Simulation summary

crystal	symmetry	case	method	remark	result	expt.
BiSbI6	-	2D form	HSE	-	ionization potential 6.66 eV	-
Bi2O2BrCl	Imma	point defect Cd_Bi (site 2 of 2), 1-in-8 replacement	DFT-LDA	doubtful	net spin moment of the cell 0.119 μB; largest spin moment on one atom 0.016 μB	-
In3GaTe4	I-42m	-	GGA-PBEsol	-	volume 29.6 Å³/atom	-
beta-disilver telluride	P21/c	(010) facet, film thickness 8.8 Å	GGA-PBEsol	-	surface energy 0.33 J/m2	-
SnGeCSi5	Amm2	-	r²SCAN	doubtful: the average over energy may be far from the value at the Fermi level itself, and can even change the other way	density of states within about 0.4 eV of the Fermi level 0.240 states/eV per atom	-
FeB-type hafnium monosilicide	Pnma	(001) facet, film thickness 15.6 Å	WC	-	work function 4.21 eV	-
VNbSe4	P-6m2	-	DFT-LDA	-	density of states within about 0.4 eV of the Fermi level 0.685 states/eV per atom; spin polarisation near the Fermi level -8.38 %; largest spin moment on one atom 0.629 μB	-
Ti3Ni3Cd2Si	Amm2	-	MACE-MPA-0 (machine-learned potential)	-	formation energy -0.31 eV/atom	-
In4Te3S3	P1	-	GGA-PBEsol	-	computed band gap 0.88 eV	-
SnPtS4	C2/m	2D form, 1-layer-thick film	HSE06@PBE	-	ionization potential 6.70 eV	-
PdNi2	P-3m1	-	GGA-PBE	-	density of states within about 0.4 eV of the Fermi level 1.488 states/eV per atom; spin polarisation near the Fermi level -66.67 %; largest spin moment on one atom 0.770 μB	-
SrCaScVO6	I-4	-	CHGNet 0.3.0 (machine-learned potential)	-	highest zone-centre vibration of the computed cell 754.8 cm⁻¹	-
ZrSi2 (zirconium disilicide)	Fddd	(001) facet, film thickness 4.5 Å	GGA-PBE	doubtful: it includes the strain energy of another functional's geometry	surface energy 1.65 J/m2	-
PdCoO2 delafossite	-	(11-20) facet, film thickness 5.7 Å	GGA-PBE	-	computed band gap 0.00 eV	bulk PdCoO2 (delafossite, R-3m): band gap 0 eV (metallic, no gap)
Ca2NBr (calcium nitride bromide)	R-3m	(11-20) facet, film thickness 5.5 Å	PBE+D3	-	electron affinity 2.28 eV	-
TiGe2O6	C2	(001) facet, film thickness 11.6 Å	GGA-PBEsol	-	surface energy 0.72 J/m2	-
Na3CaLuSe4	P-43m	neutral point defect Na_Lu, 36-atom simulation cell, with respect to the elemental phases	PW91	doubtful: it includes the strain energy of another functional's geometry	formation energy 4.40 eV	-
Ti3Co3GeSi2	P-62m	-	DFT-LDA	-	formation energy -0.80 eV/atom	-
In3Al2As2P3	Cm	-	GGA-PBE	-	hole mass (harmonic mean over directions) 0.400 m_e; energy of mixing from In3Al2As5 and In3Al2P5 in the Imm2 structure 6.774 meV/atom	-
NbW2SnS8	P-6m2	-	rSCAN	-	density of states within about 0.4 eV of the Fermi level 0.220 states/eV per atom	-
HfVSe4	P2/m	2D form, 1-layer-thick film	GGA-PBEsol	-	work function 5.36 eV	-
ZrPtSe3Te	P3m1	-	PBE+D3(BJ)	-	density of states within about 0.4 eV of the Fermi level 0.263 states/eV per atom	-
orthorhombic strontium hafnium oxide	Pnma	(100) facet, film thickness 5.8 Å	GGA-PBEsol	doubtful	computed band gap 3.22 eV	SrHfO3 (Pnma): band gap 6.1 eV (film, spectroscopic ellipsometry)
PTeAsSe2	Cm	-	PBE+D3(BJ)	doubtful: the gap is so narrow that the bands may be crossed or inverted	computed band gap 0.13 eV	-
SrSO3 (strontium sulphite)	P21/m	-	MACE-MPA-0 (machine-learned potential)	-	volume 15.2 Å³/atom	-
Cs5RbAu2Ge8	Pm	-	DFT-LDA	-	volume 32.8 Å³/atom	-
Si3Ge	P-4m2	-	DFT-LDA	-	volume 20.5 Å³/atom	-
LaNiZnSi	Cmmm	(100) facet, film thickness 10.4 Å	GGA-PBEsol	-	work function 3.28 eV	-
Zr3GeO8	Cmmm	-	r²SCAN0	-	computed widest gap near the Fermi level 5.144 eV; computed gap between filled and empty levels 5.144 eV	-
IrNi3GeSi3	Pm	point defect Sb_Si (next to 2 Ge, 1 Ir and 5 Ni), dopant: Sb, 16.7%	vdW-DF	-	density of states within about 0.4 eV of the Fermi level 0.319 states/eV per atom	-
hexagonal HgO	P3121	-	HSE06@PBE	-	computed widest gap near the Fermi level 2.172 eV; computed gap between filled and empty levels 2.172 eV	HgO (Pnma): band gap 2.2 eV (at an unstated temperature)
Sn4Ge3	C2/m	(001) facet, film thickness 6.2 Å	GGA-PBE	-	surface energy 0.25 J/m2	-